Calculated properties

Task: estimate the PET-OMAD-S (machine-learned potential) result for rock-salt hafnium(IV) carbide (remark: without LO-TO splitting).
Answer: highest optical phonon frequency at Γ 401 cm^-1

Task: estimate the GW (G₀W₀@PBE) result for LiSe$_{2}$Y in R-3m.
Answer: calculated lowest direct bandgap 3.826 eV

Task: estimate the vdW-DF-C09 result for indium monophosphide (-1.5% biaxial strain parallel to (001)).
Answer: cell volume per atom 25.6 Å^3/atom
Experimentally, unstrained InP (F-43m) has a volume of 25.41 Å³/atom (diffraction).

Task: estimate the r2SCAN result for MoV$_{2}$ in Fd-3m.
Answer: VRH Poisson's ratio 0.340, longitudinal acoustic velocity (polycrystalline average) 6.566 km/s, transverse sound velocity v$_{t}$ of the polycrystalline aggregate 3.235 km/s and Debye temperature from elastic constants 447.0 K

Task: estimate the PET-OMAD-S (machine-learned potential) result for alpha-copper indium selenide.
Answer: cell volume per atom 24.1 Å^3/atom
In experiments on it, the volume is 24.29 Å³/atom (diffraction).

Task: estimate the r2SCAN result for titanium(III) nitride.
Answer: intrinsic resistivity at 300 K 16.9 μΩ cm
When it is measured, the resistivity is 21.7 μΩ cm (bulk).

Q: What does PBEsol on HSE06 bands with spin–orbit coupling give for B3 beryllium selenide?
A: The one-third of the trace of the electron mobility tensor at 300 K is 541.2 cm²/(V s) and the directionally averaged hole mobility at 300 K is 266.1 cm²/(V s).

Q: What does PBEsol give for N$_{3}$TiZr$_{2}$ in P-3m1 (remark: doubtful)?
A: The direction-averaged Drude plasma frequency is 7.085 eV and the bare in-plane plasma frequency ω$_{p}$,ab is 6.923 eV.